Compound & Space group & Case & Functional & Remark & Result & lab value \\
\hline
Pd₉InSn₂ & P3̄m1 & - & r2SCAN meta-GGA & - & mean density of states in a window of roughly ±0.4 eV centred on EF 0.575 states/eV per atom; frequency of the highest optical mode at Γ in the computed cell 199.0 cm-1; mixing enthalpy with respect to Pm3̄m Pd₃Sn and Pm3̄m Pd₃In 0.704 meV per atom & - \\
SrAg₅ & F4̄3m & - & HSE06 hybrid DFT & - & mean density of states in a window of roughly ±0.4 eV centred on EF 0.376 states/eV per atom & - \\
AgCuAlTe₃ & P1 & using the AgMnAlTe₃ cell parameters & optB86b-vdW & - & mean density of states in a window of roughly ±0.4 eV centred on EF 0.547 states/eV per atom & - \\
Ca₄Cd & P1̄ & - & r2SCAN+D3(BJ) & - & mean density of states in a window of roughly ±0.4 eV centred on EF 0.875 states/eV per atom & - \\
Ta₈AlGaGe₂ & P422 & +2.4% (001) biaxial strain & AM05 & - & mean density of states in a window of roughly ±0.4 eV centred on EF 0.628 states/eV per atom & - \\
GaAl₅N₃As₃ & P3m1 & - & GGA-PBEsol & - & mean density of states in a window of roughly ±0.4 eV centred on EF 0.122 states/eV per atom; arithmetic mean of the Voigt and Reuss shear moduli 45.57 GPa; isotropic Young's modulus in the Voigt–Reuss–Hill (VRH) scheme 119.1 GPa; elastic stiffness coefficient c11 157.5 GPa; elastic stiffness coefficient c12 66.84 GPa; elastic stiffness coefficient c13 72.16 GPa & - \\
HfGe3S2Se6 & Pm & - & r2SCAN+D3(BJ) & - & mean density of states in a window of roughly ±0.4 eV centred on EF 0.200 states/eV per atom & - \\
Ag₄In₃SnSb₄ & Pm & - & GGA-PBEsol & doubtful: the k-mesh, or the interpolation on it, may be too coarse & mean density of states in a window of roughly ±0.4 eV centred on EF 0.399 states/eV per atom; frequency of the highest optical mode at Γ in the computed cell 152.9 cm-1 & - \\
spinel MgV₂O₄ & - & +3% biaxial strain parallel to (001), zero out-of-plane strain & PBEsol+SOC & not the ground state & mean density of states in a window of roughly ±0.4 eV centred on EF 0.653 states/eV per atom; max. atomic spin moment ms 1.821 μB; magnitude of the largest atomic orbital magnetic moment 0.047 μB & MgV2O4 (Fd-3m): ordered moment = 0.47 μB (for V, the component along c, at a low temperature, by neutron diffraction, on a single crystal) \\
Ti₃SiN₂ & P6₃/mmc & - & HSE06 hybrid DFT & - & mean density of states in a window of roughly ±0.4 eV centred on EF 0.296 states/eV per atom & - \\
TaNbTe2 & P-62m & - & OFR2 & - & mean density of states in a window of roughly ±0.4 eV centred on EF 0.681 states/eV per atom; mixing enthalpy with respect to P6̄m2 NbTe and P6̄m2 TaTe -5.040 meV per atom & - \\
Pb₃Si₅Ge₈ & R3m & - & HSE06 hybrid DFT & - & mean density of states in a window of roughly ±0.4 eV centred on EF 0.096 states/eV per atom & - \\